DFT results

r2SCAN predicts that 27R-SiC (space group R3m, rhombohedral) (-0.8% biaxial strain in the (0001) plane) has an atomic volume of 10.2 Å³/atom. In the lab, unstrained SiC (27-layer polytype, R3m) shows a volume of 10.34 Å³/atom (diffraction). r2SCAN gives MgY₂N (space group P6₃/mmc, hexagonal) an atomic volume of 22.2 Å³/atom. PET-OMAD-S (machine-learned potential) gives Pb₂Zn₂S₃Se (space group R3m, rhombohedral) an atomic volume of 26.3 Å³/atom. PET-OMat-S (machine-learned potential) predicts that MgBe2ZnSe4 (space group P-42m) has an atomic volume of 21.1 Å³/atom.